First-principles data

Crystal	Symmetry	Case	measured	Theory	Remark	Result
MnP-type NiSi	Pnma	-	formation enthalpy -86.3 kJ/mol	DFT (r2SCAN)	-	formation energy -0.48 eV/atom
orthorhombic Pb2HfSnO6	Imm2	lattice fixed to that of Pb2HfTiO6	-	DFT (r2SCAN)	-	average nearest-neighbour interatomic distance 2.086 Å; average Sn-site bond length (6 nearest neighbors) 2.049 Å
hexagonal Mo3Rh2Ni	P-6m2	-	-	hybrid DFT (HSE06)	without LO-TO splitting	maximum zone-center phonon frequency (no LO-TO splitting) 248 cm⁻¹
trigonal CdZnSSe	P3m1	under biaxial strain of -1.6% in the (0001) plane	-	Stillinger-Weber (force field)	-	strain-induced change in total energy 5.185 meV/atom; mean in-plane normal stress in the tension-positive convention -2.186 GPa
PdCu5	Cmmm	-	-	r2SCAN+SOC	-	electronic density of states near the Fermi level (within about 0.2 eV) 0.292 states/eV per atom
Pb2MgSnSe4	P2/m	-	-	DFT (r2SCAN)	-	frequency of the lowest Γ-point optical mode (negative values denote imaginary frequencies) 33.27 cm⁻¹
In2Al2PAs3	R3m	-	-	BEEF-vdW	-	V/N 26.0 Å³ per atom
rhombohedral Hf2GaO	R3m	-	-	vdW-DF3-opt1	-	electronic density of states near the Fermi level (within about 0.2 eV) 0.864 states/eV per atom; mean Fermi velocity ⟨vF⟩ 2.285 10⁵ m/s
Ba2BN2I	R-3m	-	-	DFT (LDA)	-	calculated band gap Eg 2.12 eV
orthorhombic ScZr3	Pmm2	-	-	MACE-MPA-0 (machine-learned potential)	-	frequency of the lowest Γ-point optical mode (negative values denote imaginary frequencies) 75.56 cm⁻¹
tetragonal RuPtCoNi5	P4/mmm	-	-	hybrid DFT (HSE06)	-	total magnetic moment per atom 1.19 Bohr magnetons per atom
monoclinic Cs2HSeI	P21/m	-	-	r2SCAN+D3(BJ)	-	calculated lowest direct bandgap 3.560 eV
monoclinic Ir3Al5	P2/m	-	-	DFT (PBEsol)	-	frequency of the lowest Γ-point optical mode (negative values denote imaginary frequencies) 44.89 cm⁻¹; electron-phonon coupling strength λ 0.282; mean free path of electrons at 300 K 8.734 nm
orthorhombic ordered AlAs0.75Sb0.25	Pmm2	-	-	DFT (r2SCAN)	-	a 4.102 Å; lattice constant b 8.214 Å; c-axis lattice parameter 5.796 Å; density ρ 3.864 g/cm^3; average nearest-neighbour interatomic distance 2.487 Å; minimum distance from Sb to its nearest neighbors 2.616 Å
CaCu2SiS4	I-42m	+0.8% uniaxial strain along [100]	-	GW (G0W0@r2SCAN)	-	calculated band gap Eg 2.71 eV
hexagonal LaFBr2	P63/mmc	uniaxial strain ε = +0.75% along [11-20]	-	HSE06+D3	doubtful: the cell may not be fully relaxed	c-axis lattice parameter 14.28 Å; density ρ 4.801 g/cm^3; mean transverse strain ε_trans -0.299 %